Calculations on CuGaIrPd (F-43m, #216) with DFT-HSE06 (remark: without LO-TO splitting) yield a maximum zone-center phonon frequency (no LO-TO splitting) of 216 cm-1.

Calculations on Zr4Al (I4/m) with DFT-HSE06 yield a density of states within about 0.4 eV of the Fermi energy of 0.911 states/eV per atom.

With r2SCAN+SOC, we obtain for GaYZn2 (Amm2, #38) a density of states within about 0.2 eV of the Fermi energy of 0.313 states/eV per atom.

With DFT-HSE06, we obtain for Si11Sn (Pmm2, #25) (lattice parameters set to GeSi11 values) a calculated Eg (direct) of 0.769 eV.

With DFT-r2SCAN, we obtain for ordered Hf0.75Ti0.25O2 (P-43m, #215) a ν (Hill average) of 0.398, a longitudinal sound speed in the polycrystalline material of 5.868 km/s, an isotropic aggregate VS of 2.419 km/s and a Debye temperature derived from elastic moduli of 371.0 K.

Calculations on AlAs3BGa (P3m1, #156) with SOGGA11 (remark: without LO-TO splitting) yield a maximum zone-center phonon frequency (no LO-TO splitting) of 620 cm-1.

Calculations on B2SrTe4 (Cccm, #66) with DFT-PBEsol yield a lowest Γ-point phonon frequency excluding acoustic modes (imaginary reported as negative) of 39.13 cm-1, an average lattice thermal conductivity at 300 K of 2.479 W m⁻¹ K⁻¹ and an average lattice thermal conductivity of the isotopically pure crystal at 300 K of 2.584 W m⁻¹ K⁻¹.

Calculations on Sn (Pm-3n) with DFT-r2SCAN (remark: doubtful) yield a cell volume per atom of 27.8 Å3/atom. Experimentally, Sn (I41/amd) has a volume of 27.06 Å³/atom (298 K, diffraction).

With AM05, we obtain for Au3Co2NiO6 (C2/m, #12) (remark: not the ground state) a magnetization M of 0.08 μB/atom.

With r2SCAN+rVV10, we obtain for Cu3S2Tl (C2/m, #12) a calculated Eg (direct) of 0.715 eV.

With PBEsol+D3(BJ), we obtain for Ba5CaSi2O2 (Imm2) (remark: doubtful: it includes the strain energy of another functional's geometry) a formation energy per atom of -1.47 eV/atom.

With r2SCAN+SOC, we obtain for Br6K2LaRb (R3, #146) a cell volume per atom of 41.8 Å3/atom.